Computed values

In4SeS3 in P-3m1, +2% biaxial strain in the (0001) plane, other dimensions held by r2SCAN+D3(BJ) → electron effective mass 0.15 electron masses
RuCoPtSi6 in P3m1, #156, +2.25% shear strain between [1-100] and [0001] by PET-MAD-S 1.6 (machine-learned potential) → energy relative to the unstrained cell 1.117 meV/atom, shear stress 1.163 GPa
HfTiN2 in Pmmn by PET-MAD-S 1.6 (machine-learned potential) (remark: without LO-TO splitting) → highest zone-center phonon 574 cm⁻¹
TiNb2MoCo8 in P-4m2 by MACE-MPA-0 (machine-learned potential) → formation energy -0.1 eV per atom
NbZr2TiO8 in C222, #21 by PBEsol (remark: doubtful) → magnetic moment 0.0 μB per atom
Ru2PtNi in P3m1, #156, -1% biaxial strain in the (0001) plane by optB88-vdW → mean Fermi velocity 3.118 10⁵ m/s, energy relative to the unstrained cell 4.250 meV/atom, mean in-plane stress, positive in tension -5.049 GPa
chalcopyrite CdSiAs2 in I-42d, +4.5% biaxial strain in the (001) plane, other dimensions held by PET-OMat-S+D3(BJ) (machine-learned potential) → lowest optical phonon at the zone centre (negative if imaginary) 46.52 cm⁻¹
In7GaP4As4 in Pmm2 by PBE → formation energy -0.2 eV per atom
cubic KNbO3, -0.8% uniaxial strain along [111] by PBEsol → electron effective mass 0.38 electron masses
CdPb3TeSe3 in Cm, #8 by PBE → lowest optical phonon at the zone centre (negative if imaginary) 19.80 cm⁻¹
SnO2 in P4_2/nmc, #137 by PBEsol (remark: doubtful) → hole mass (harmonic mean over directions) 1.051 m_e
BaSr2TiMoO8 in R3m, #160 by PBE (remark: doubtful: it includes the strain energy of another functional's geometry) → formation energy -2.7 eV per atom
Sr2MnCoO6 in P4/mmm, #123 by PBE → formation energy -2.0 eV per atom
NiCO3 in R-3c, #167, +1% biaxial strain in the (0001) plane, other dimensions held by PBEsol → largest spin moment on one atom 1.526 μB; vs experimental value: NiCO3 (R-3c): ordered moment 1.9 μB (for Ni, at 4.5 K, by neutron diffraction, on a powder)
CaZn2P2 in P-3m1, #164, +1.5% biaxial strain in the (11-20) plane by PBEsol (remark: without LO-TO splitting) → highest zone-center phonon 290 cm⁻¹
Hg2SeTe in P3m1 by PBE → formation energy -0.2 eV per atom
Li3Ag2F5 in Immm, +1.6% biaxial strain in the (001) plane by PBEsol → lattice constant a 2.919 Å, lattice constant b 4.468 Å, lattice constant c 16.35 Å, density 5.163 g/cm³, mean distance to the nearest neighbour 2.055 Å, shortest distance from Ag to its first shell of neighbours 2.335 Å
TiIr4Al in F-43m, on the lattice of TiCo4Al by PBEsol → density of states within about 0.2 eV of the Fermi level 0.554 states/eV per atom
TlCl in Cmcm, #63, +1% biaxial strain in the (100) plane by PBEsol → longest distance from Tl to its first shell of neighbours 3.682 Å, strain normal to the (100) plane -1.042 %
ScSr2BiO6 in Imm2, #44 by PBE → calculated band gap 2.1 eV
Mo6PtAl in Pm-3, #200, +1.6% biaxial strain in the (110) plane by PET-OMat-S (machine-learned potential) → volume 16 Å³ per atom
NbTi3O8 in P6_3mc, #186 by PBEsol → formation energy -2.9 eV per atom
BaPbTiSnO6 in P4/nmm, #129 by TPSS (remark: doubtful) → hole mass (harmonic mean over directions) 1.482 m_e
Mg2CdPb in F-43m, #216 by PBE+D3(BJ) → formation energy 0.0 eV per atom